Simulation summary

formula	symmetry	system	lab value	method	volume [Å³ per atom]
Y4V3SiO16	P-4m2	-	-	r2SCAN+U	13.2
Ba₂Ac₃O₂N₃	I4/mmm, tetragonal	spin polarization neglected	-	r2SCAN+rVV10	21.0
CsLuSc₂Hf₂N₆	P-3m1, trigonal	-	-	r²SCAN	13.6
Cs₁₅Ca₁₆RhI₁₆Br₃₂	Cm, monoclinic	-	-	r2SCAN0	39.3
Be₂GeSiAs₄	I-4, tetragonal	-	-	r2SCAN+rVV10	19.2
Ti₆RhGa	Pm-3, cubic	-	-	r²SCAN	16.0
La11AuNb4O28	P1	-	-	HSE	14.9
La2FeIr3	R-3m	-	-	r²SCAN	18.8
BaPbMgTeO₆	F-43m, cubic	-	-	r²SCAN	13.1
K₂LiVO₄	Cmc2₁, orthorhombic	-	K2LiVO4 (C2/m): volume = 15.24 Å³/atom (diffraction)	r²SCAN	15.5
Zr33PdAu11C30	P3	-	-	r²SCAN	14.2
Cu4Te	P-3	-	-	r²SCAN	17.0
Ac₃BC₂N	P2/m, monoclinic	-	-	r²SCAN	19.9
Be₂Sn₃Se₃S₃Cl₄	P-1, triclinic	-	-	r²SCAN	30.2
CaMgAsI	R-3m	-	-	r2SCAN+rVV10	29.2
Ca6Sb(BO3)2As	P-3m1	-	-	r²SCAN	17.5
Cu₁₆Zn₇GeSi₈Te₁₆S₁₆	P2, monoclinic	-	-	r2SCANh	22.1
CsScReIr4Ge2	P4/mmm	-	-	r²SCAN	20.7
rutile niobium dioxide	-	-	NbO2 (I41/a): volume = 11.72 Å³/atom (diffraction)	r²SCAN	11.8
Be₂Te₃O₈	C2/c, monoclinic	-	-	r²SCAN	14.8
ZrTaC₂	R-3m, rhombohedral	-	-	GGA-PBEsol	11.7
Cu₇Se₄	Cmm2, orthorhombic	-	-	r²SCAN	16.3
Ca8Cr7NbO32	I222	-	-	r2SCAN+U	13.9
β-gallium telluride	-	-	GaTe (C2/m): volume = 29.94 Å³/atom (diffraction)	r²SCAN	31.8